We ran DFT-r2SCAN on Rh₂AuZn₃ (P4/mmm) and found that its atomic volume is 14.0 Å3/atom.

We ran DFT-r2SCAN on Ba(N₃)Br (P2₁/m) and found that its atomic volume is 20.8 Å3/atom.

When Rb2Hg2UBr6 (C2/m) is calculated with r2SCAN+rVV10, the atomic volume is 38.1 Å3/atom.

We ran r2SCAN+rVV10 on FeTaSe3 (P21/m) and found that its atomic volume is 21.9 Å3/atom.

We ran r2SCAN+rVV10 on YCuBi₂ (P4/nmm) and found that its atomic volume is 24.3 Å3/atom.

When Ca3Rh4P4 (I-43m) is calculated with DFT-r2SCAN, the atomic volume is 17.9 Å3/atom.

We ran r2SCAN+U on PbNiO3 (R3c) and found that its atomic volume is 11.8 Å3/atom.

When PdAsTe (P213) is calculated with DFT-r2SCAN, the atomic volume is 21.5 Å3/atom.

Measurements on K3LuSi2O7 (P63/mmc) find a volume of 15.09 Å³/atom (diffraction). We ran DFT-r2SCAN on K₃LuSi₂O₇ (P6₃/mmc) and found that its atomic volume is 15.2 Å3/atom.

When LiPdRhO4 (Imma) is calculated with DFT-r2SCAN, the atomic volume is 11.1 Å3/atom.

When Mg₆ZnIn₂ (P6̄2m) is calculated with DFT-r2SCAN, the atomic volume is 21.4 Å3/atom.

When HfTi₂Ir₂In₃ (Amm2) is calculated with DFT-r2SCAN, the atomic volume is 18.4 Å3/atom.

We ran DFT-r2SCAN on Sc₂ZnAs (Amm2) and found that its atomic volume is 19.0 Å3/atom.

When VRuGa (I4mm) is calculated with DFT-r2SCAN, the atomic volume is 13.5 Å3/atom.

We ran DFT-r2SCAN on Ba2SrIn2 (C2/m) and found that its atomic volume is 40.1 Å3/atom.

We ran DFT-r2SCAN on SrGe₂O₃S₂ (P2₁/c) and found that its atomic volume is 18.6 Å3/atom.